DFT results

According to PBE, SrCaTi2O6 in P4/mmm (at 2.5 GPa) has a ΔV/V_0 of -1.396 %.
According to LAK, a freestanding sheet of BiO₄S₄SbTa₂ (remark: doubtful) has an electron affinity of 3.68 eV.
According to SevenNet-l3i5 (machine-learned potential), VFeSb in F-43m has a ΔH_f of -0.25 eV atom⁻¹.
According to GFN1-xTB (tight binding), GeSi5C6 in P3m1 (+3% uniaxial strain along [11-20], other dimensions held) has an electron band mass of 0.68 mₑ.
At the B3LYP level, C₂CuFeO₆ in R3̄, rhombohedral (-2.25% isotropic strain within the (0001) plane) shows a magnetic moment of 0.50 Bohr magnetons per atom.
At the PBE level, bütschliite C₂CaK₂O₆ (-1% isotropic strain within the (0001) plane) shows an E(ε) − E(0) of 1.270 meV per atom and a ⟨σ_∥⟩ (tension positive) of -1.223 GPa.
According to CHGNet 0.3.0 (machine-learned potential), alpha-Zr in P6₃/mmc, hexagonal (remark: without LO-TO splitting) has a highest optical phonon frequency at Γ of 117 cm-1.
According to PET-OMat-S (machine-learned potential), Cr₂CsO₆ in Fd3̄m, cubic has an average volume per atom of 13.6 Å³/atom.
According to PET-MAD-S 1.6 (machine-learned potential), GaIn₂Sb₃ in I4̄m2, tetragonal has a ΔH_f of -0.22 eV atom⁻¹.
At the PBEsol level, ordered W₀.₂₅Mo₀.₇₅N in P2/m, monoclinic (-0.5% strain applied along the [010] axis) shows a DOS within ~0.2 eV of E_F of 0.445 states/eV per atom, an E(ε) − E(0) of 0.445 meV per atom and a uniaxial stress σ (positive in tension) of -2.493 GPa.
According to GLLB-SC, Cd₂MgTe₄Zn in Pm, monoclinic (pressure: 1.5 GPa) has a hole conductivity effective mass (directional harmonic mean) of 0.288 mₑ.
At the PBEsol level, rutile F₂Ni in P4₂/mnm, tetragonal ((001) biaxial strain, ε_∥ = +3%, ε_⊥ = 0) (remark: doubtful; without LO-TO splitting) shows a highest optical phonon frequency at Γ of 369 cm-1.
At the PBE+D3(BJ) level, HfSSe₃Sn in P3m1, trigonal (-2% isotropic strain within the (0001) plane) shows a calculated band gap E_g of 0.00 eV.
According to rev-vdW-DF2, W3MoS2Te6 in Pm has an average volume per atom of 24.3 Å³/atom.
At the PET-OMat-S (machine-learned potential) level, ordered Sc₀.₅Al₀.₅N in P4/mmm, tetragonal (+1% isotropic strain within the (110) plane) shows an average volume per atom of 10.3 Å³/atom.
As measured, unstrained Ag2AlLi (Fm-3m) has a volume of 15.74 Å³/atom (diffraction). At the PBE level, Ag₂AlLi in P4/mmm, tetragonal (+0.5% isotropic strain within the (001) plane) shows an average volume per atom of 16.1 Å³/atom.